First-principles data

PET-OMAD-S (machine-learned potential) predicts that B2 ruthenium monoaluminide in Pm-3m, #221 has a volume of 13.2 Å³ per atom. As measured, RuAl (Pm-3m) has a volume of 13.39 Å³/atom (diffraction).